| Crystal | Symmetry | System | Theory | Remark | Average volume per atom [Å³/atom] | experiment |
|---|---|---|---|---|---|---|
| Ti6TaVC4 | Cm | - | r²SCAN | - | 13.0 | - |
| TiCu | P-6m2 | - | r²SCAN | - | 14.1 | TiCu (P4/mmm): volume 14.08 Å³/atom (diffraction) |
| Sc2AlAs3 | P-6m2 | - | vdW-DF-cx | - | 20.2 | - |
| Cd4SnSeTe4 | R3m | - | LDA | - | 26.3 | - |
| tetragonal BaTiO3 | - | biaxially strained by +0.75% in the (100) plane | PET-MAD-S 1.6 (machine-learned potential) | - | 13.1 | unstrained BaTiO3 (P4mm): volume 12.81 Å³/atom (298 K, diffraction) |
| Ru4Rh2CoCuAl8 | Cmmm | - | SevenNet-l3i5 (machine-learned potential) | - | 13.4 | - |
| ZrO2 | P4_2/nmc | +2% strain applied along the [110] axis | GGA-PBEsol | - | 11.2 | unstrained ZrO2 (P42/nmc): volume 11.13 Å³/atom (diffraction) |
| HgZnS2 | P3m1 | biaxially strained by +1% in the (10-10) plane | PET-OMAD-S+D3(BJ) (machine-learned potential) | - | 21.6 | - |
| weberite-type Y3TaO7 | C222_1 | - | GGA-PBEsol | - | 13.1 | volume 13.17 Å³/atom (diffraction) |
| fluorite CdF2 | - | - | SevenNet-0 (machine-learned potential) | - | 13.7 | volume 13.03 Å³/atom (diffraction) |
| B2NSb | P-6m2 | - | r²SCAN+rVV10 | - | 15.6 | - |
| AgAu2In3 | P3m1 | - | PET-OMat-S (machine-learned potential) | doubtful: it relaxed to a cell whose proportions differ from the given one's by over 8% | 22.7 | - |
| SnSi11 | C2 | - | GFN1-xTB (tight binding) | - | 22.6 | - |
| ScCu2GaO4 | P-3m1 | at p = 12 GPa | r²SCAN | - | 11.0 | - |
| HfZrS4 | P-3m1 | biaxially strained by -1.6% in the (0001) plane | PBE+D3(BJ) | - | 21.1 | - |
| SnGe5 | Imm2 | +2.4% biaxial strain in the (100) plane | GGA-PBEsol | - | 25.6 | - |
| SrBaTi2O6 | Pmm2 | - | MACE-MPA-0+D3(BJ) (machine-learned potential) | - | 12.5 | - |
| TaWS2Se2 | P3m1 | - | r²SCAN+rVV10 | - | 20.1 | - |
| Co2Ni2CuPd | P3m1 | - | EAM (force field) | - | 12.0 | - |
| WMoS2Se2 | P-6m2 | biaxially strained by -1.5% in the (0001) plane | PBE+D3(BJ) | - | 18.1 | - |
| TaW3Mo2 | Cm | -2% strain applied along the [010] axis | EAM (force field) | - | 16.0 | - |
| Rb3NaMg4F12 | Im-3m | +1.5% biaxial strain in the (111) plane | GGA-PBE | - | 13.9 | - |
| Y2ZrO5 | Pnma | - | GGA-PBEsol | - | 14.0 | - |
| GeGa2Te4 | I-4m2 | at p = 4 GPa | GGA-PBE | - | 26.4 | - |